Computed values

Calculations on fluorite HfO2 with rSCAN yield an E_f of -3.8 eV/atom. Experiment gives HfO2 (phase not stated) a formation enthalpy of -271.5 kcal/mol (298 K).

Calculations on alpha-CsPbI3 with PBEsol yield an E_f of -1.2 eV/atom. When CsPbI3 (Pnma) is measured, the formation enthalpy is -1.117 eV/atom (solution calorimetry in DMSO).

With r²SCAN, we obtain for InCu3O2 (Cmme) an E_f of -0.5 eV/atom.

With r2SCAN+D3(BJ), we obtain for Cd6SSe5 (No. 146) an E_f of -0.8 eV/atom.

Calculations on AlB5As6 (No. 187) with PBE+D3(BJ) yield an E_f of 0.7 eV/atom.

Calculations on Pb2ZnTe3 (No. 164) with vdW-DF-cx yield an E_f of -0.3 eV/atom.

With PBEsol, we obtain for Ta2O5 (No. 25) an E_f of -2.8 eV/atom. Measurements on Ta2O5 (phase not stated) find a formation enthalpy of -2090 kJ/mol (298 K).

With MACE-MPA-0 (machine-learned potential), we obtain for AlGa2N3 (No. 42) (remark: doubtful: it includes the strain energy of another functional's geometry) an E_f of -0.4 eV/atom.